Calculated properties

formula & space group & case & measured & theory & remark & calculated bandgap [eV] \\
\hline
rhombohedral KNbO3 & - & uniaxial [1-100] strain of +1% & - & HSE06 & doubtful: the cells may differ in a second way, such as a distortion that only some of them made, so their differences needn't come from the stated change & 3.51 \\
InAl3Sb4 & I-42m, tetragonal & (100)-plane biaxial strain: +1% & - & HSE06 & - & 1.48 \\
Al3B2P3As2 & R3m, rhombohedral & under biaxial strain of +1.5% in the (0001) plane, other dimensions fixed & - & HSEsol & - & 1.21 \\
Ta5NbSi4 & P4/m & - & - & HSE06 & - & 0.00 \\
InSc2AlSb4 & R3m, rhombohedral & - & - & GAM & - & 0.53 \\
LaRhSi & P4/nmm, tetragonal & fixed CaRhSi cell & unstrained LaRhSi (cubic, P213): band gap 0 eV (a metal, no gap) & r²SCAN & - & 0.00 \\
Cd2HgZnSe3S & Pmm2, orthorhombic & (001)-plane biaxial strain: +2.4% & - & HSE06 & - & 1.17 \\
HfRuPdGa & I-4m2 & - & - & HSE06 & - & 0.00 \\
RbAuH2I4 & I222, orthorhombic & fixed RbAgH2I4 cell & - & LDA & - & 2.18 \\
Cu2In & Cmcm, orthorhombic & (001)-plane biaxial strain: +1.5% & - & LDA & - & 0.00 \\
K2LaTlI6 & R3 & - & - & r2SCAN+D3(BJ)-ATM & - & 3.32 \\
TaSiAs & P4/nmm, tetragonal & - & - & HSEsol & - & 0.00 \\
MgIn2GeN4 & I-42m & -1% biaxial strain in the (100) plane & - & RS-DDH & - & 2.11 \\
Rb2NaTiOF5 & I4mm & - & - & AM05 & - & 4.10 \\
KInGe & P-6m2, hexagonal & - & - & HSE06 & - & 0.00 \\
TaRhCo & P63/mmc & +3% biaxial strain in the (0001) plane & - & WC & - & 0.00 \\
GaAl3P3N & Pmm2, orthorhombic & - & - & HSE06 & - & 1.63 \\
CaPtSe6 & P-1, triclinic & fixed BaPtSe6 cell & - & HSEsol & - & 1.06 \\
NiO & R-3m & - & band gap 3.5 eV (4 K, optical reflectivity) & r2SCANh & doubtful: the step to a band edge, which was taken from another method's bands, may not hold here & 3.88 \\
Sc2LaCu & P4mm, tetragonal & - & - & r²SCAN & - & 0.00 \\
WO3 & P-421m, tetragonal & (001)-plane biaxial strain: +0.75% & unstrained WO3 (P21/c): band gap 2.8 eV (approximate) & WC & - & 1.14 \\
MgHfIr2 & Immm & - & - & optPBE-vdW & - & 0.00 \\
VNbMoP3 & R3, rhombohedral & under biaxial strain of +1.6% in the (0001) plane, other dimensions fixed & - & HSE06 & - & 0.00 \\
Co2Al2Si & P-3m1 & -1% uniaxial strain along [0001] & - & HSE06 & - & 0.00 \\